Simulation summary

Formula, Symmetry, System, Functional, Remark, Result, experimental value
Cd3Zn2S3Se2, Cm, "+2.25% uniaxial strain along [001], other dimensions held", optB88-vdW, -, electron band mass 0.10 m_0, -
Sm4V4Pd8C, P4/mmm, -, PBE, -, V/N 18.1 Å^3/atom, -
GaBP2, P3m1, -, PBEsol, -, V/N 15.6 Å^3/atom, -
Ba3TiO5, I4/mcm, +1% biaxial strain in the (110) plane, B3LYP, -, calculated energy gap 4.43 eV, -
beta-InGaO3, -, +4.5% biaxial strain in the (010) plane, PBEsol, -, V/N 13.2 Å^3/atom, unstrained InGaO3 (P63/mmc): volume 11.42 Å³/atom (diffraction)
InGaS2, R3m, -, PBE+D4, -, electron band mass 0.16 m_0, -
cubic perovskite PbHfO3, -, -, r2SCAN, -, calculated minimum direct energy gap 2.915 eV, "PbHfO3 (perovskite, Pbam): band gap 3.4 eV (optical measurement)"
ordered Ge0.25Si0.75O2, P312, P312 order with 50% unlike pairs, MACE-MPA-0 (machine-learned potential), -, E_form -2.67 eV/atom, -
Ba3GeO5, I4/mcm, -, rigid-ion Morse (force field), -, min. optical phonon freq. at Γ (imag. as negative) 66.01 cm^-1, -
frankdicksonite (BaF2), -, +0.8% uniaxial strain along [111], PBEsol0, -, calculated minimum direct energy gap 9.344 eV, unstrained BaF2 (Fm-3m): smallest direct gap 11.0 eV (far-UV reflectance)
Pb3S2Se, I4/mmm, -, LDA, without LO-TO splitting, highest optical phonon frequency at Γ 190 cm^-1, -
KNaMgF4, I4mm, -, mBJ, -, electron band mass 0.65 m_0, -
fcc Hf, -, -, LAK, -, D(E) averaged from about 0.2 eV below to about 0.2 eV above E_F 1.202 states/eV per atom; mean carrier speed at the Fermi energy 4.535 10⁵ m/s; polarization-averaged intraband plasma energy 5.489 eV; (ρλ)_avg over directions 8.294 10⁻¹⁶ Ω m², -
Sr2MgReO6, Fm-3m, -, MACE-MPA-0 (machine-learned potential), -, V/N 12.8 Å^3/atom, Sr2MgReO6 (I4/mmm): volume 12.30 Å³/atom (diffraction)
ordered CuInSe0.5S1.5, C2, -, PBEsol, -, V/N 21.5 Å^3/atom, -
Ti2Cr2AlN3, P6_3mc, -4.5% biaxial strain in the (0001) plane, optB88-vdW, doubtful: a reported test of magnetic order or of stability may not show what is said of it, magnetic moment 0.40 Bohr magnetons per atom, -